Simulation summary

Sn [No. 194] by vdW-DF-C09 -> calculated bandgap energy 0.00 eV; vs experimental value: Sn (Fd-3m): band gap = 0 eV (at an unstated temperature)